First-principles data

When a substitutional Cd impurity at the Al site (Cd_Al) in trigonal InAl2 [P-3m1, #164] (1 in every 18 substituted) is calculated with DFT-LDA (remark: doubtful: it includes the strain energy of another functional's geometry), the ΔE_sub is 0.06 eV.

Experimentally, FeNi2 (alloy, Fm-3m) has a saturation moment per atom of 1.444 μB (2 K, SQUID). When FeNi2 [I4/mmm] is calculated with GGA-PBEsol, the magnetic moment per atom is 1.27 μB/atom.

We ran r2SCAN+SOC on the (11-20) face of hexagonal BaAgBi [P-6m2, #187] (7.3-Å-thick slab) and found that its work function φ is 3.25 eV.

When the (10-10) face of hexagonal YPtNi [P-62m, #189] (17.6-Å-thick slab) is calculated with r²SCAN, the work function φ is 3.36 eV.

We ran HSE on double perovskite Sr2GdRuO6 (remark: not the ground state) and found that its theoretical largest gap near EF is 2.240 eV, its theoretical energy gap between occupied and unoccupied states is 2.240 eV and its maximum atom-resolved spin moment is 6.839 μB.

We ran HSE on cubic RhAsTe [P213, #198] and found that its incompressibility is 137 GPa.

We ran GGA-PBEsol on monoclinic Ca3Ni2Ga4 [C2/m, #12] and found that its atomic volume is 19.7 A^3/atom.

We ran r²SCAN on a substitutional vanadium impurity at the Sn site in tetragonal zinc tin antimonide [I-42d, #122] (1 in every 8 substituted) (remark: doubtful: the k-mesh, or the interpolation on it, may be too coarse) and found that its unit cell dimension a is 6.316 Å and its c lattice constant is 12.52 Å.

We ran GGA-PBEsol on the (101) surface of Au5Ag4Zn [P4/mmm] (11.4 Å film) and found that its work function φ is 4.73 eV.

We ran GGA-PBEsol on a substitutional Y impurity at the La site (Y_La) in orthorhombic La2Pd3AuAs4 [C222, #21] (1 in every 6 substituted) and found that its DOS near EF (about ±0.4 eV) is 0.365 states/eV per atom.

When a substitutional Ga impurity at the Cd site (Ga_Cd) in rhombohedral UCdO4 [R-3m, #166] (1 in every 4 substituted) is calculated with PBEsol+SOC (remark: doubtful: the moment doesn't fit the electron count, so bands are partly filled on this k-mesh), the total magnetic moment per cell is 0.771 μB, the maximum atom-resolved spin moment is 0.237 μB and the maximum on-site orbital magnetic moment (absolute value) is 0.395 μB.

We ran GGA-PBEsol on the (100) face of monoclinic K2CdSnS4 [C2, #5] (17.7-Å-thick slab) and found that its electron affinity χ is 3.95 eV.

When monoclinic Ca2MnTaO6 [P21/m, #11] is calculated with r²SCAN (remark: doubtful: the gap is so narrow that the bands may be crossed or inverted), the theoretical energy gap is 0.04 eV.

We ran r²SCAN on neutral antisite Sc on the Zn sublattice (Sc_Zn) in hexagonal ScPt2Zn3 [P6/mmm, #191] (36-atom simulation cell) and found that its average nearest-neighbor outward relaxation at the defect site is 0.081 Å and its largest host-atom relaxation distance is 0.178 Å.

We ran GGA-PBEsol on HfSi [Fm-3m] and found that its DOS near EF (about ±0.4 eV) is 0.287 states/eV per atom, its polycrystalline shear modulus in the Voigt-Reuss-Hill approximation is 43.53 GPa, its modulus of elasticity (Hill average) is 117.3 GPa, its C11 is 305.0 GPa, its C12 is 39.50 GPa and its C44 is 15.84 GPa.

When a substitutional Bi impurity at the Sn site (Bi_Sn) in monoclinic GeSi5C5Sn [Pm, #6] (1 in every 4 substituted) is calculated with HISS, the DOS near EF (about ±0.4 eV) is 0.071 states/eV per atom.

We ran GGA-PBEsol on the (010) surface of MgHf5N6 [C2/m] (9.5 Å film) and found that its DOS near EF (about ±0.2 eV) is 0.392 states/eV per atom.

We ran r²SCAN on tetragonal Sc5RhAu4 [P4/mmm, #123] and found that its DOS near EF (about ±0.4 eV) is 0.672 states/eV per atom.

We ran SevenNet-0 (machine-learned potential) on monoclinic RuFeP4 [P2/m, #10] (remark: without LO-TO splitting) and found that its highest-frequency Γ mode without LO–TO splitting is 412 cm-1.

We ran rSCAN on orthorhombic In3GaAl2P6 [C222, #21] (remark: doubtful: it includes the strain energy of another functional's geometry) and found that its E_form is -0.52 eV per atom.

When rhombohedral Sn2BiSbSe6 [R3, #146] is calculated with r2SCAN+D3(BJ), the calculated density is 5.998 g/cm3, the mean distance to the closest neighbouring atom is 2.631 Å, the unit cell dimension a is 6.984 Å, the c lattice constant is 20.49 Å, the mean interatomic distance between bismuth and its 6 nearest neighbouring atoms is 2.986 Å and the mean interatomic distance between antimony and its 6 nearest neighbouring atoms is 2.927 Å.

We ran optB88-vdW on Sn substituting for Ga (14-fold site) in YPd4Ga8 [I4/mmm] (12.5% Sn) and found that its DOS near EF (about ±0.4 eV) is 0.356 states/eV per atom.

We ran SOGGA on F substituting for O (site 2 of 2) in TaV2MoO6 [P1] (1 in 18) (remark: doubtful: it includes the strain energy of another functional's geometry) and found that its ΔE_sub is 1.28 eV.

We ran GGA-PBEsol on cubic BaPbUCoO6 [F-43m, #216] and found that its max. Γ phonon freq. (computed cell) is 680.0 cm-1 and its maximum atom-resolved spin moment is 2.391 μB.

When monoclinic Mo3S4Te2 [Cm, #8] is calculated with optB86b-vdW (remark: doubtful: it includes the strain energy of another functional's geometry), the E_form is -0.76 eV per atom.

We ran SevenNet-0 (machine-learned potential) on orthorhombic TiTaNbMo6 [Fmm2, #42] and found that its polycrystalline shear modulus in the Voigt-Reuss-Hill approximation is 29.29 GPa, its modulus of elasticity (Hill average) is 83.91 GPa, its Poisson's ratio (Hill) is 0.432, its longitudinal wave speed cL in a polycrystal is 4.953 km/s, its S-wave velocity of the polycrystalline material is 1.708 km/s and its θD^el is 227.1 K.

When the (110) face of orthorhombic Ga2NP [Pmc21, #26] (15.2-Å-thick slab) is calculated with r²SCAN, the theoretical min. direct gap is 1.367 eV.

We ran HSE on the (101) face of tetragonal Cu2ZrF8 [I422, #97] (4.7-Å-thick slab) and found that its magnetic moment per atom is 0.18 μB/atom.

We ran HSE on monoclinic TaMo2Si6 [C2/m, #12] and found that its DOS near EF (about ±0.2 eV) is 0.244 states/eV per atom.

When a neutral Mg-on-Pd antisite in MgPtPdAg [Pmmm] (32-atom cell) is calculated with HSE, the DOS near EF (about ±0.4 eV) is 0.235 states/eV per atom.

When the (101) face of tetragonal YCuBi2 [P4/nmm, #129] (8.1-Å-thick slab) is calculated with PET-MAD-S 1.6 (machine-learned potential), the surface energy is 0.60 J/m².

We ran PET-OMat-S (machine-learned potential) on rhombohedral Cd4HgSe2Te3 [R3m, #160] and found that its atomic volume is 33.8 A^3/atom.